formula  space group  case  method  remark  result  experiment
NaLiClBr  R3m, no. 160  at 0.5 GPa  HSE06@PBE  -  theoretical E_g^dir 5.649 eV  -
tantala  Cmmm, no. 65  -  DFT (PBE)  doubtful  electron effective mass m* 0.41 m0  -
MgSiNSb  P3m1, no. 156  -2% uniaxial strain along [0001]  revPBE  -  lowest zone-center optical phonon frequency (negative if imaginary) 123.2 1/cm  -
tungsten(VI) oxide  P-42_1m, no. 113  -  r2SCAN meta-GGA  -  cell length a 7.594 Å; c-axis length 3.890 Å; crystal density 6.864 g/cm^3; mean NN distance 1.798 Å  WO3 (monoclinic, P21/c): density = 7.2 g/cm³
L10 NiFe  -  started as P4/mmm  DFT (PBE)  -  crystal density 8.412 g/cm^3; mean NN distance 2.514 Å; cell length a 2.514 Å; c-axis length 3.576 Å; shortest Ni nearest-neighbor distance 2.514 Å  a = 2.533, c = 3.582 Å (tetrataenite, X-ray diffraction); NiFe (tetrataenite, P4/mmm): density = 8.275 g/cm³ (calculated from cell)
CsAlSiO4  P1, no. 1  -  SevenNet-l3i5 (machine-learned potential)  -  heat of formation -2.7 eV atom⁻¹  -
cubic Rb3Bi  -  +1.6% uniaxial strain along [110], other dimensions held  r2SCAN meta-GGA  -  theoretical band-gap energy 0.5 eV  -
cubic PTO  -  -  DFT (PBEsol)  without LO-TO splitting  highest phonon wavenumber at q = 0 (without LO–TO splitting) 487 1/cm  PbTiO3 (tetragonal, P4mm): highest zone-centre phonon = 794 cm⁻¹ (single crystal, A1(LO3) mode, Raman)
Cr4OS3Cl4  Pmm2, no. 25  -  rev-vdW-DF2  -  average volume per atom 19 Å³ per atom  -
calcium metavanadate  C2/m, no. 12  -  SevenNet-l3i5 (machine-learned potential)  -  average volume per atom 16 Å³ per atom  -
Ru3Ir intermetallic  P-3m1, no. 164  -2% biaxial strain in the (11-20) plane  vdW-DF-cx  -  N(E) within ~0.2 eV of E_F 0.803 states/eV per atom  -
PdFe intermetallic  P-6m2, no. 187  on the lattice of CoFe  LAK  -  net magnetization 1.5 Bohr magnetons per atom  unstrained Fe0.5Pd0.5 (alloy, Fm-3m): saturation moment per atom = 1.586 μB
CaSn2O5  Cmcm  -  r2SCAN meta-GGA  -  theoretical band-gap energy 2.2 eV  -
ordered Hf0.5Zr0.5Se2  P-3m1, no. 164  +2% biaxial strain in the (0001) plane, other dimensions held  HSE06 hybrid DFT  -  theoretical band-gap energy 0.9 eV  -
Sn3Ge3N8  Pm  -  DFT (PBEsol)  -  d_min(Sn–first shell) 1.982 Å; longest Sn bond length in the first coordination shell 2.100 Å  -
barium hafnium oxide Ba2HfO4  I4/mmm, no. 139  at 4 GPa  DFT (PBE)  -  cell length a 4.149 Å; c-axis length 13.45 Å; crystal density 7.414 g/cm^3; mean NN distance 2.243 Å; longest Ba bond length in the first coordination shell 2.936 Å; ΔV/V -3.302 %  -
thallium(I) iodide  Fm-3m, no. 225  -  optB88-vdW  -  average volume per atom 43 Å³ per atom  TlI (Pm-3m): volume = 36.99 Å³/atom (diffraction)
Mn2CoPdNi12 intermetallic  I4/mmm, no. 139  -  DFT (PBEsol)  -  theoretical band-gap energy 0.0 eV  -
sodium gadolinium oxide NaGdO2  I4_1/amd, no. 141  +1% biaxial strain in the (001) plane  DFT (PBE)  -  maximum site-projected spin moment 6.799 μB; strain energy per atom 1.741 meV per atom; mean biaxial stress (tension positive) 1.910 GPa  -
CoAg3Cu2Sn6 intermetallic  P-3m1, no. 164  +2% uniaxial strain along [11-20]  DFT (PBEsol)  -  average transverse strain -0.777 %  -
Pt3Cd3Ga2 intermetallic  Pmm2, no. 25  -  WC  -  N(E) within ~0.2 eV of E_F 0.341 states/eV per atom  -
8H-silicon carbide  P6_3mc, no. 186  -  DFT (PBEsol)  -  heat of formation -0.3 eV atom⁻¹  SiC (phase not stated): formation enthalpy = -15 kcal/mol (298 K)
ordered PtIn1.5Ga0.5  P-4m2, no. 115  -  MACE-MPA-0 (machine-learned potential)  without LO-TO splitting  highest phonon wavenumber at q = 0 (without LO–TO splitting) 165 1/cm  -
ruthenium molybdenum sulfide RuMoS5  I4mm, no. 107  -  DFT (PBE)  -  average volume per atom 31 Å³ per atom  -